{"formula": "rhombohedral Mg₄ZnSe₅", "sg": "R3m, #160", "xc": "r2SCAN and r2SCAN+rVV10", "static permittivity": 7.2}
{"formula": "triclinic C₁₈H₁₀Ca₂CuO₁₄", "sg": "P1̄, #2", "xc": "r2SCAN+rVV10 and HSE06", "static permittivity": 6.5}
{"formula": "hexagonal molybdenum ditelluride", "sg": "P6̄m2, #187", "lab value": "MoTe2 (2H, P63/mmc): static permittivity 22.3 (in the basal plane, infrared reflectivity)", "xc": "r2SCAN and r2SCAN+rVV10", "static permittivity": 14.0}
{"formula": "orthorhombic AuCrSnS₃", "sg": "Cmcm, #63", "xc": "r2SCAN and PBEsol+U", "static permittivity": 26.2}
{"formula": "cubic Y₂Ni₂O₇", "sg": "Fd3̄m, #227", "xc": "r2SCAN+U", "static permittivity": 19.3}
{"formula": "Co2V2O7", "sg": "C2/m", "xc": "r2SCAN+U and HSE06", "static permittivity": 57.1}
{"formula": "cubic Mg₄P₆N₁₂Se", "sg": "I4̄3m, #217", "xc": "r²SCAN", "static permittivity": 7.5}
{"formula": "monoclinic Ag₂BiScS₄", "sg": "P2/m, #10", "xc": "r²SCAN", "static permittivity": 59.0}
{"formula": "monoclinic Ni(VO)₂(PO₄)₂", "sg": "P2₁/c, #14", "xc": "r2SCAN+U and HSE06", "static permittivity": 8.6}
{"formula": "trigonal thallium nitrite", "sg": "P3₁21, #152", "xc": "r²SCAN", "static permittivity": 22.4}
{"formula": "orthorhombic Mg₇SiN₆", "sg": "Ibam, #72", "xc": "r²SCAN", "static permittivity": 13.0}
{"formula": "Sc2Se2S", "sg": "C2/m", "xc": "r²SCAN", "static permittivity": 20.3}
{"formula": "triclinic K₂Cu₃(SeO₃)₄", "sg": "P1̄, #2", "xc": "r2SCAN and HSE06", "static permittivity": 7.6}
{"formula": "ScAlCO", "sg": "P63mc", "xc": "r²SCAN", "static permittivity": 19.2}
{"formula": "Ba2HfS4", "sg": "I4/mmm", "xc": "r2SCAN and r2SCAN+rVV10", "static permittivity": 28.5}
{"formula": "tetragonal ZnBeTe₂", "sg": "P4̄m2, #115", "xc": "r2SCAN and r2SCAN+rVV10", "static permittivity": 9.3}
{"formula": "monoclinic SrSnVO₅", "sg": "C2/c, #15", "xc": "r2SCAN+U and HSE06", "static permittivity": 15.5}
{"formula": "rhombohedral MgHgO₂", "sg": "R3̄m, #166", "xc": "r²SCAN", "static permittivity": 8.2}
{"formula": "triclinic C₂H₁₀N₂Nd₂O₁₆S₄", "sg": "P1̄, #2", "xc": "r2SCAN and r2SCAN+rVV10", "static permittivity": 7.0}
{"formula": "rhombohedral TaNbV₂O₆", "sg": "R3, #146", "xc": "r2SCAN+U and HSE06", "static permittivity": 18.6}
{"formula": "alpha-sodium disulfide", "xc": "r²SCAN", "static permittivity": 6.5}
{"formula": "monoclinic Nd₅As₂O₁₀Cl", "sg": "C2/m, #12", "xc": "r²SCAN", "static permittivity": 21.8}
{"formula": "orthorhombic ZnCrTiS₄", "sg": "Imma, #74", "xc": "r2SCAN+U and HSE06", "static permittivity": 11.7}
{"formula": "monoclinic sodium tetratitanate", "sg": "C2/m, #12", "xc": "r²SCAN", "remark": "has imaginary modes", "static permittivity": 24.0}
{"formula": "CuPt-ordered InGaP2", "sg": "R3m", "xc": "r²SCAN", "static permittivity": 12.3}
{"formula": "TaNbO2N2", "sg": "C2/m", "xc": "r²SCAN", "static permittivity": 39.1}
{"formula": "monoclinic CaSn(PO₄)₂", "sg": "C2/c, #15", "xc": "r²SCAN", "static permittivity": 8.8}
{"formula": "monoclinic Ca₂Pd(PO₄)₂", "sg": "C2/m, #12", "xc": "r²SCAN", "static permittivity": 13.6}
{"formula": "monoclinic Ba₂Gd(BO₃)₂Cl", "sg": "P2₁/m, #11", "xc": "r2SCAN and HSE06", "static permittivity": 11.6}
{"formula": "T′-phase neodymium cuprate", "lab value": "static permittivity 19.3 (single crystal, in the basal plane, 300 K, infrared reflectance)", "xc": "r2SCAN and HSE06", "static permittivity": 16.3}
{"formula": "triclinic BaAsO₃", "sg": "P1, #1", "xc": "r²SCAN", "static permittivity": 9.7}
{"formula": "triclinic Sm₃(BO₃)S₃", "sg": "P1̄, #2", "xc": "r²SCAN", "static permittivity": 14.9}